Q: What does r2SCAN give for a ZnCdCu4Ge2O8(001) slab in #3?
A: The specific surface energy is 0.67 J/m^2.

Task: estimate the r2SCAN, from the Fermi surface result for CaAl3 in Pm-3m.
Answer: ⟨ωp⟩ 6.18 eV

Task: estimate the r2SCAN result for chopinite Mg3P2O8 in #14.
Answer: E_form -2.85 eV/atom
As measured, Mg3P2O8 (P21/c) has a formation enthalpy of -3780.7 kJ/mol, or -3.0141 eV/atom (farringtonite, 298 K).

Q: What does r2SCAN+U give for A-site-ordered perovskite Fe4Cu3YO12?
A: The calculated density is 5.78 g/cm³ and the energy above the convex hull of competing phases is 24 meV per atom.

Task: estimate the a hybrid's calculation of manganese's light (HSE06 ΔSCF on r2SCAN+U's structure, scaled to measurement) result for Tl2SrCdF6 in Pmma.
Answer: luminescence energy of divalent manganese 2.16 eV

Q: What does r2SCAN's harmonic phonons give for AlZn6AgTe2S6 in #8?
A: The zero-point renormalization of the band gap at fixed lattice parameters (r2SCAN phonons) is -89 meV and the electron–phonon band gap shift at room temperature from r2SCAN phonons, excluding thermal expansion is -168 meV.

Q: What does r2SCAN give for Co8Mn3BaGe3As2 in #115?
A: The E_form is -0.29 eV/atom.

Q: What does r2SCAN give for ZnRu3 in #57?
A: The volume is 13.6 Å3/atom.

Task: estimate the r2SCAN+rVV10 result for TeO3 in Fd-3m.
Answer: computed Eg 1.17 eV
Measurements on TeO3 (VF3-type rhombohedral (phase I, beta-TeO3), R-3c) find a band gap of 3.25 eV (powder).

Task: estimate the r2SCAN+rVV10 result for NaAc5Se8 in I-4.
Answer: calculated density 7.32 g/cm³, energy above the convex hull of competing phases -29 meV per atom and cohesion energy 5.30 eV/atom

Q: What does r2SCAN+rVV10 give for MgLi2O2 in #164?
A: The volume is 8.4 Å3/atom.

Q: What does HSE06 give for SrAu2O4 in P42/mmc?
A: The computed Eg is 3.04 eV.

Q: What does PBEsol give for Dy5Sc3Ir2In2 in F-43m?
A: The calculated density is 9.01 g/cm³, the energy above the convex hull of competing phases is 46 meV per atom and the electronic DOS g(EF) is 0.58 per eV per atom.

Q: What does r2SCAN give for CrInS2 in #13?
A: The compression modulus is 62 GPa.

Task: estimate the r2SCAN result for the (001) surface of CsRhPtGe2 in I-4m2 (slab: large).
Answer: adsorption energy E_ads of H at the r2SCAN level 0.20 eV, DFT-r2SCAN CO adsorption energy -0.33 eV and atomic hydrogen adsorption energy minus CO adsorption energy from the r²SCAN meta-GGA 0.53 eV

Task: estimate the BEEF-vdW, on RPBE's structures result for a Nb4Na2O5Cl2(001) slab in #139 (slab: large).
Answer: CO adsorption energy (BEEF-vdW) -0.22 eV

Task: estimate the r2SCAN result for Ac9Ca18P8NBr36 in #156.
Answer: volume 33.9 Å3/atom

Q: What does HSE06 give for Li4MgN2 in C2/m?
A: The computed minimum direct band gap is 2.40 eV.

Task: estimate the r2SCAN result for KTe2 in I4/mcm.
Answer: G 9.4 GPa and E 24.4 GPa

Task: estimate the r2SCAN result for Cu2GeO3 in #176.
Answer: Wulff-shape surface energy Σγ_hkl A_hkl/ΣA_hkl 0.24 J/m^2, flatness of the equilibrium crystal habit 1, elongation of the Wulff shape 3.02, sphericity of the equilibrium crystal shape 0.77 and E_form (5 nm NP) -0.974 eV/atom

Q: What does HSEsol give for InBi6Ag5Cs12Br36 in #12?
A: The E_form is -1.25 eV/atom.

Q: What does r2SCAN+rVV10 give for Cs2K2Mg3F10 in Cmce?
A: The E_form is -3.48 eV/atom.

Task: estimate the PET-MAD corrected by r2SCAN+rVV10, by classical dynamics result for WTa2Na8Se12 in #9 (element: Na, temperature: 600, vacancies: 2).
Answer: log₁₀ D*(Na) (value or upper bound, 600 K, 2% Na vacancies, MD with a DFT-corrected MLIP) -4.99 cm²/s, log σ_ion (or upper bound) for Na at T = 600 K and 2% Na-site vacancy concentration -0.07 log₁₀ of S/cm and activation energy for Na diffusion with 2% Na vacancies from MD with a DFT-corrected potential 0.12 eV

Q: What does HSE06+D3 give for LuBiO4 in P21/c?
A: The E_form is -2.07 eV/atom.

Task: estimate the r2SCAN+rVV10 result for monoclinic NbTe2 in #12.
Answer: volume 26.6 Å3/atom
In the lab, it shows a volume of 26.20 Å³/atom (diffraction).

Q: What does r2SCAN give for Al2GaMn in #139?
A: The net magnetization is 0.00 Bohr magnetons per atom.

Q: What does r2SCAN give for W25N36 in #150 (spin-restricted)?
A: The computed Eg is 0.00 eV.

Task: estimate the r2SCAN+rVV10 result for HgF2·H2O in #11.
Answer: compression modulus 46 GPa

Task: estimate the r2SCAN+rVV10 result for Rb6CuZnNb3Te12 in P-1.
Answer: E_form -0.79 eV/atom

Task: estimate the r2SCAN+rVV10 result for Ta15Se28 in #150 (remark: the magnetic order is undecided).
Answer: max. atomic moment 0.45 μ_B, magnetisation μ0M 0.00 T and magnitude of the spin polarisation of the Fermi-level density of states 0.00 %

Task: estimate the r2SCAN result for BiBa2NaSe in #194.
Answer: clamped-ion permittivity ε∞ computed with the r2SCAN functional 7.39

Task: estimate the r2SCAN+rVV10 result for ThMnBi23Pb2TeSe18S3 in #1.
Answer: E_form -0.45 eV/atom